Crystal & Symmetry & Case & Method & Remark & Result & lab value \\
\hline
Ge3Si13 & P1 & interstitial H & r²SCAN & - & effective volume of one added hydrogen atom 8.0 Å^3; change in the cell's net magnetic moment due to a single hydrogen interstitial 0.00 μ_B & - \\
Sn$_3$HgSbP(100) surface & #11 & - & r²SCAN+rVV10 & - & work function φ 4.04 eV & - \\
CoSbTe & #198 & - & r²SCAN+rVV10 & - & D$_{calc}$ 8.49 g/cc; E$_{hull}$ (compound itself excluded from the hull) 37 meV per atom; atomization energy per atom 3.56 eV per atom & CoSbTe (marcasite type, Pnnm): density = 8.11 g/cm³ (298 K, X-ray density) \\
Fe$_4$Nd$_2$Ba$_2$O$_{11}$ & #65 & - & r²SCAN+U & - & incompressibility 159 GPa & - \\
Sc4CN & C2/m & (101) surface & r²SCAN & - & surface energy γ 1.28 J m⁻² & - \\
AlLa$_3$C$_3$ & #14 & rich: C & r²SCAN & - & γ (most stable face and termination, C-rich limit) 0.49 J m⁻²; work function of the most stable termination of the lowest-energy surface in the C-rich limit 2.78 eV & - \\
Ca2CuAg & Amm2 & - & derived from r²SCAN, and from the RPA on the lowest face (on RPBE's orbitals, with r²SCAN's relaxation) & - & shear modulus × atomic spacing / surface energy (RPA) 8.4 & - \\
WNa$_2$Te$_4$O$_{12}$ & #15 & - & r²SCAN+rVV10 & - & modulus of rigidity 25 GPa; E-modulus 65 GPa & - \\
Hf$_3$MgN$_4$ & #221 & - & HSE & - & computed bandgap 0.00 eV & - \\
B1 YSb & - & - & r²SCAN+rVV10 & - & D$_{calc}$ 5.92 g/cc; E$_{hull}$ (compound itself excluded from the hull) -293 meV per atom; atomization energy per atom 4.97 eV per atom; DOS(E$_F$) 0.11 per eV per atom & density = 5.97 g/cm³ (298 K), cohesive energy = 911 kJ/mol, or 4.72 eV per atom (heats of formation) \\
AlAsO4 & I-4 & - & r²SCAN & - & r2SCAN high-frequency relative permittivity 2.30 & - \\
CdAu$_6$Mg$_3$(103) surface & #11 & - & r²SCAN & - & work function φ 4.32 eV & - \\
PbCs$_4$Cl$_6$ & #167 & - & r²SCAN+rVV10, Reuss's bound at 300 K & - & bulk modulus (Reuss bound) at room temperature calculated with r²SCAN 13.8 GPa & bulk modulus = 13.2 GPa (trigonal phase I, single crystal, 300 K, high-pressure single-crystal X-ray diffraction) \\
ZnZr$_2$N & #194 & slab: large & RPBE & +0.98 eV on another face & E$_{ads}$(H) − E$_{ads}$(OH) (RPBE) 1.27 eV & - \\
GaSr$_2$SbO$_6$ & #87 & - & r²SCAN & - & D$_{calc}$ 6.28 g/cc; E$_{hull}$ (compound itself excluded from the hull) -12 meV per atom; atomization energy per atom 5.04 eV per atom & density = 6.22 g/cm³ (tetragonal) \\
Zr$_3$Si(211) surface & #86 & - & r²SCAN & - & surface energy γ 1.97 J m⁻² & - \\